At the SevenNet-l3i5 (machine-learned potential) level, Mg4RhZn [P4/mmm, #123] shows an elastic constant C44 of 33.42 GPa, a Poisson's ratio (Hill average) of 0.354, a longitudinal speed of sound in a polycrystal of 3.867 km/s, a transverse speed of sound in a polycrystal of 1.838 km/s and an elastic Debye temperature of 234.0 K. At the HSE12s level, EuLiSF [P4/nmm, #129] shows an elastic constant C44 of 36.72 GPa, a largest spin moment on one atom of 6.888 μB, a Poisson's ratio (Hill average) of 0.240, a longitudinal speed of sound in a polycrystal of 4.477 km/s, a transverse speed of sound in a polycrystal of 2.619 km/s and an elastic Debye temperature of 333.8 K. At the PET-OMat-S (machine-learned potential) level, Ti2CSb [R-3m, #166] shows an elastic constant C44 of 38.59 GPa, a Poisson's ratio (Hill average) of 0.324, a longitudinal speed of sound in a polycrystal of 5.543 km/s, a transverse speed of sound in a polycrystal of 2.832 km/s and an elastic Debye temperature of 380.0 K. At the PET-OMAD-S (machine-learned potential) level, CaIrAl4Si2 [P4/mmm, #123] shows an elastic constant C44 of 54.81 GPa, a Poisson's ratio (Hill average) of 0.268, a longitudinal speed of sound in a polycrystal of 5.799 km/s, a transverse speed of sound in a polycrystal of 3.265 km/s and an elastic Debye temperature of 414.0 K. According to PBEsol, In3AlSb4 [I-42m, #121] has an elastic constant C44 of 29.17 GPa, a Poisson's ratio (Hill average) of 0.286, a Vickers hardness (empirical estimate) of 3.382 GPa, a longitudinal speed of sound in a polycrystal of 3.733 km/s, a transverse speed of sound in a polycrystal of 2.043 km/s and an elastic Debye temperature of 211.0 K. According to HSE06, half-Heusler VCoGe has an elastic constant C44 of 102.8 GPa, a Poisson's ratio (Hill average) of 0.288, a longitudinal speed of sound in a polycrystal of 6.743 km/s, a transverse speed of sound in a polycrystal of 3.678 km/s and an elastic Debye temperature of 514.0 K. According to r2SCAN, Mn2NiAl3 [P4/mmm, #123] (remark: doubtful) has an elastic constant C44 of 130.7 GPa, a Poisson's ratio (Hill average) of 0.209, a longitudinal speed of sound in a polycrystal of 6.686 km/s, a transverse speed of sound in a polycrystal of 4.053 km/s and an elastic Debye temperature of 568.8 K. At the PBEsol level, ScAuZnAl [F-43m, #216] shows an elastic constant C44 of 58.75 GPa, a Drude plasma energy (mean over directions) of 5.652 eV, a resistivity times mean free path, ρλ (mean over directions) of 13.09 10⁻¹⁶ Ω m², a Poisson's ratio (Hill average) of 0.359, a longitudinal speed of sound in a polycrystal of 4.371 km/s and a transverse speed of sound in a polycrystal of 2.052 km/s. According to PET-OMat-S (machine-learned potential), BaAl2Si2 [P-3m1] has an elastic constant C44 of 18.19 GPa, a Poisson's ratio (Hill average) of 0.303, a longitudinal speed of sound in a polycrystal of 4.948 km/s, a transverse speed of sound in a polycrystal of 2.630 km/s and an elastic Debye temperature of 300.5 K. According to PET-OMat-S (machine-learned potential), NaLaVO4 [P4/nmm, #129] (remark: not the ground state) has an elastic constant C44 of 44.82 GPa, a Poisson's ratio (Hill average) of 0.317, a longitudinal speed of sound in a polycrystal of 5.834 km/s, a transverse speed of sound in a polycrystal of 3.019 km/s and an elastic Debye temperature of 424.4 K. According to PET-OMAD-S (machine-learned potential), NaGeP [P63mc, #186] has an elastic constant C44 of 18.65 GPa, a Poisson's ratio (Hill average) of 0.237, a longitudinal speed of sound in a polycrystal of 4.840 km/s, a transverse speed of sound in a polycrystal of 2.842 km/s and an elastic Debye temperature of 338.1 K. Measurements on BeO (P63mc) find a C44 of 147.7 GPa (single crystal, 300 K), a Poisson's ratio of 0.26 (hexagonal, ceramic, 99.5% pure), a longitudinal speed of sound of 12.391 km/s (wurtzite, 298 K, Hill average of single-crystal elastic constants, ultrasonic pulse), a transverse speed of sound of 7.35 km/s (ZnO structure, polycrystal) and a Debye temperature of 1173 K (approximate). According to r2SCAN, bromellite (beryllia) has an elastic constant C44 of 146.4 GPa, a Poisson's ratio (Hill average) of 0.202, a longitudinal speed of sound in a polycrystal of 12.08 km/s, a transverse speed of sound in a polycrystal of 7.380 km/s and an elastic Debye temperature of 1276 K. At the PBEsol level, Nb3Mo3IrAl [R3, #146] shows an elastic constant C44 of 113.6 GPa, a Poisson's ratio (Hill average) of 0.322, a longitudinal speed of sound in a polycrystal of 5.914 km/s, a transverse speed of sound in a polycrystal of 3.029 km/s and an elastic Debye temperature of 402.0 K. At the MACE-MPA-0 (machine-learned potential) level, Y2NiCuC [P4/mmm, #123] shows an elastic constant C44 of 29.57 GPa, a Poisson's ratio (Hill average) of 0.299, a longitudinal speed of sound in a polycrystal of 5.071 km/s, a transverse speed of sound in a polycrystal of 2.714 km/s and an elastic Debye temperature of 346.0 K. At the MACE-MPA-0 (machine-learned potential) level, BaRuGa3 [I4mm] shows an elastic constant C44 of 9.52 GPa, a Poisson's ratio (Hill average) of 0.350, a longitudinal speed of sound in a polycrystal of 3.589 km/s, a transverse speed of sound in a polycrystal of 1.724 km/s and an elastic Debye temperature of 200.6 K. At the PET-OMat-S (machine-learned potential) level, LiYTe2 [I41/amd] shows an elastic constant C44 of 17.80 GPa, a Poisson's ratio (Hill average) of 0.231, a longitudinal speed of sound in a polycrystal of 3.563 km/s, a transverse speed of sound in a polycrystal of 2.108 km/s and an elastic Debye temperature of 226.2 K. According to PET-OMAD-S (machine-learned potential), Sc2YAl2N5 [R3m, #160] has an elastic constant C44 of 135.9 GPa, a Poisson's ratio (Hill average) of 0.206, a longitudinal speed of sound in a polycrystal of 9.159 km/s, a transverse speed of sound in a polycrystal of 5.570 km/s and an elastic Debye temperature of 834.0 K. According to PET-MAD-S 1.6+D3(BJ) (machine-learned potential), BaCa2Sb2 [P-3m1, #164] has an elastic constant C44 of 26.40 GPa, a Poisson's ratio (Hill average) of 0.246, a longitudinal speed of sound in a polycrystal of 3.804 km/s, a transverse speed of sound in a polycrystal of 2.208 km/s and an elastic Debye temperature of 216.5 K. According to PET-OMAD-S (machine-learned potential), NaLiBe2Bi2 [P-3m1, #164] has an elastic constant C44 of 5.12 GPa and a Poisson's ratio (Hill average) of 0.349. At the MACE-MPA-0 (machine-learned potential) level, Rb2SnH6 [P-3m1] shows an elastic constant C44 of 10.23 GPa, a Poisson's ratio (Hill average) of 0.304, a longitudinal speed of sound in a polycrystal of 2.871 km/s, a transverse speed of sound in a polycrystal of 1.522 km/s and an elastic Debye temperature of 199.3 K. According to PET-MAD-S 1.6 (machine-learned potential), Rb2SrCdAs2 [P-4m2, #115] has an elastic constant C44 of 9.49 GPa, a Poisson's ratio (Hill average) of 0.268, a longitudinal speed of sound in a polycrystal of 3.114 km/s, a transverse speed of sound in a polycrystal of 1.754 km/s and an elastic Debye temperature of 179.7 K. According to PET-OMAD-S (machine-learned potential), Li2ZnSiS4 [I-42m, #121] has an elastic constant C44 of 18.63 GPa, a Poisson's ratio (Hill average) of 0.311, a longitudinal speed of sound in a polycrystal of 5.417 km/s, a transverse speed of sound in a polycrystal of 2.835 km/s and an elastic Debye temperature of 355.3 K. At the PET-OMAD-S (machine-learned potential) level, BiInSe2 [R-3m, #166] shows an elastic constant C44 of 29.05 GPa, a Poisson's ratio (Hill average) of 0.333, a longitudinal speed of sound in a polycrystal of 2.926 km/s, a transverse speed of sound in a polycrystal of 1.463 km/s and an elastic Debye temperature of 162.1 K. At the MACE-MPA-0 (machine-learned potential) level, CaRhSn [P4/nmm, #129] shows an elastic constant C44 of 18.88 GPa, a Poisson's ratio (Hill average) of 0.284, a longitudinal speed of sound in a polycrystal of 3.463 km/s, a transverse speed of sound in a polycrystal of 1.901 km/s and an elastic Debye temperature of 218.9 K. According to PET-MAD-S 1.6 (machine-learned potential), AgGa2AsTe2 [I-4m2, #119] has an elastic constant C44 of 25.70 GPa, a Poisson's ratio (Hill average) of 0.309, a longitudinal speed of sound in a polycrystal of 3.728 km/s, a transverse speed of sound in a polycrystal of 1.959 km/s and an elastic Debye temperature of 214.9 K. According to PBEsol, Mn8N [Fm-3m, #225] (remark: doubtful) has an elastic constant C44 of 183.4 GPa, a largest spin moment on one atom of 2.060 μB, a Poisson's ratio (Hill average) of 0.257, a longitudinal speed of sound in a polycrystal of 7.069 km/s, a transverse speed of sound in a polycrystal of 4.043 km/s and an elastic Debye temperature of 619.0 K. At the MACE-MPA-0 (machine-learned potential) level, Sc2PtAg [P4/mmm, #123] shows an elastic constant C44 of 44.20 GPa, a Poisson's ratio (Hill average) of 0.333, a longitudinal speed of sound in a polycrystal of 3.995 km/s, a transverse speed of sound in a polycrystal of 2.001 km/s and an elastic Debye temperature of 250.1 K. At the PET-OMAD-S (machine-learned potential) level, Cd3Sn2Se4Te [R3m] shows an elastic constant C44 of 29.61 GPa, a Poisson's ratio (Hill average) of 0.323, a longitudinal speed of sound in a polycrystal of 3.557 km/s, a transverse speed of sound in a polycrystal of 1.818 km/s and an elastic Debye temperature of 207.9 K. According to PBEsol, Zr2MoPt [Fm-3m, #225] has an elastic constant C44 of 72.67 GPa, a Poisson's ratio (Hill average) of 0.317, a longitudinal speed of sound in a polycrystal of 5.071 km/s, a transverse speed of sound in a polycrystal of 2.624 km/s and an elastic Debye temperature of 334.9 K. At the MACE-MPA-0 (machine-learned potential) level, In5P4Sb [R3m, #160] shows an elastic constant C44 of 19.61 GPa, a Poisson's ratio (Hill average) of 0.329, a Vickers hardness (empirical estimate) of 3.445 GPa, a longitudinal speed of sound in a polycrystal of 4.322 km/s, a transverse speed of sound in a polycrystal of 2.181 km/s and an elastic Debye temperature of 238.7 K. According to SevenNet-l3i5 (machine-learned potential), Ba2ScO3F [P4/nmm, #129] has an elastic constant C44 of 32.59 GPa, a Poisson's ratio (Hill average) of 0.280, a longitudinal speed of sound in a polycrystal of 4.971 km/s, a transverse speed of sound in a polycrystal of 2.746 km/s and an elastic Debye temperature of 351.4 K. At the PET-OMat-S (machine-learned potential) level, Li2MgHgN2 [R3m, #160] shows an elastic constant C44 of 70.32 GPa, a Poisson's ratio (Hill average) of 0.258, a longitudinal speed of sound in a polycrystal of 4.922 km/s, a transverse speed of sound in a polycrystal of 2.813 km/s and an elastic Debye temperature of 405.6 K.